{"compound": "Li2Pd", "space_group": "P6_3/mmc", "method": "r2SCAN", "cell volume per atom [A^3/atom]": 14, "experiment": "Li2Pd (P6/mmm): volume 14.02 Å³/atom (diffraction)"}
{"compound": "Fe2O3", "space_group": "C2/m", "method": "r2SCAN+U", "cell volume per atom [A^3/atom]": 11, "experiment": "Fe2O3 (R-3c): volume 10.04 Å³/atom (diffraction)"}